monoclinic NaLaSeS [C2/m, monoclinic] by PBEsol+D3(BJ) => volume 24.8 Å³/atom
rhombohedral PbCd$_{4}$SeTe$_{4}$ [R3m, rhombohedral] by r2SCAN50 => volume 35.2 Å³/atom
rhombohedral In$_{6}$NP$_{4}$As [R3, rhombohedral], (0001)-plane biaxial strain: -2% by r2SCAN => volume 23.4 Å³/atom
orthorhombic SrInCuS$_{3}$ [Cmcm, orthorhombic] by PBEsol => volume 20.2 Å³/atom
MoTe2 [P-6m2] by vdW-DF3-opt2 => volume 27.9 Å³/atom; vs experiment: MoTe2 (P63/mmc): volume = 24.96 Å³/atom (diffraction)
tetragonal CaSnS$_{2}$ [P4/nmm, tetragonal], starting structure Pmn2_1 by PBEsol => volume 23.2 Å³/atom
trigonal TiSnTe$_{4}$ [P3m1, trigonal] by vdW-DF3-opt1 => volume 29.3 Å³/atom
tetragonal FeRh$_{3}$Al$_{2}$ [P4/mmm, tetragonal], -3% strain applied along the [100] axis by optPBE-vdW => volume 13.5 Å³/atom
BI3 [P63/m] by r2SCAN+D3(BJ) => volume 39.1 Å³/atom; vs experiment: volume = 38.48 Å³/atom (diffraction)
tetragonal HfTi$_{2}$Au [P4/mmm, tetragonal] by r2SCAN+SOC => volume 18.2 Å³/atom
cubic YScCdAg [F$\bar{4}$3m, cubic] by r2SCAN => volume 23.0 Å³/atom
1T-SiTe$_{2}$ [P$\bar{3}$m1, trigonal], -1% strain applied along the [11$\bar{2}$0] axis by HSE06+D3(BJ) => volume 25.3 Å³/atom
SiGe9 [I-4m2], +1.6% uniaxial strain along [110] by AM05 => volume 22.7 Å³/atom
cubic KAu [Fm$\bar{3}$m, cubic] by HSE06 => volume 40.2 Å³/atom
SrP4 [P21/c] by r2SCAN => volume 25.4 Å³/atom
hexagonal NaBeP [P6$_{3}$/mmc, hexagonal] by HSE06 => volume 17.0 Å³/atom
trigonal Na$_{2}$SrSe$_{2}$ [P$\bar{3}$m1, trigonal] by PBEsol => volume 27.1 Å³/atom
Cs2K3NaH4F2 [C2] by r2SCAN => volume 23.4 Å³/atom
CdI2-type SiS$_{2}$, +1.5% strain applied along the [11$\bar{2}$0] axis by rev-vdW-DF2 => volume 18.5 Å³/atom; vs experiment: unstrained SiS2 (I-42d): volume = 21.34 Å³/atom (diffraction)
orthorhombic SnSi$_{4}$Ge$_{3}$C$_{2}$ [Imm2, orthorhombic] by PBEsol => volume 17.1 Å³/atom
RbScMnCl6 [P312] by PBEsol => volume 29.3 Å³/atom
triclinic YAlIn$_{2}$F$_{8}$ [P$\bar{1}$, triclinic] by r2SCAN => volume 15.7 Å³/atom
monoclinic Hf$_{2}$TiS$_{3}$Se$_{2}$Te [Cm, monoclinic] by optB88-vdW => volume 24.0 Å³/atom
monoclinic Cs$_{4}$PI [C2/m, monoclinic] by PBEsol (remark: doubtful: it relaxed to a cell whose proportions differ from the given one's by over 8%) => volume 53.7 Å³/atom
ZrTiZnIn [P4mm] by HISS => volume 18.6 Å³/atom
Mg5CdS2Se2Te2 [P1] by PBEsol => volume 27.3 Å³/atom
tetragonal NaHg$_{2}$GaS$_{4}$ [I$\bar{4}$2m, tetragonal] by PBEsol => volume 24.1 Å³/atom
Sr2Pb [Fm-3m] by PBEsol => volume 42.4 Å³/atom; vs experiment: Sr2Pb (Pnma): volume = 38.47 Å³/atom (diffraction)
hexagonal MnCoGe [P6$_{3}$/mmc, hexagonal] by SevenNet-0 (machine-learned potential) => volume 12.4 Å³/atom
trigonal Ga$_{2}$Al$_{2}$AsBi$_{3}$ [P3m1, trigonal] by PBEsol => volume 29.5 Å³/atom
trigonal HfRuI$_{6}$ [P$\bar{3}$1m, trigonal] by LDA => volume 32.9 Å³/atom
rhombohedral Al$_{4}$PBiSb$_{2}$ [R3m, rhombohedral] by r2SCAN => volume 27.7 Å³/atom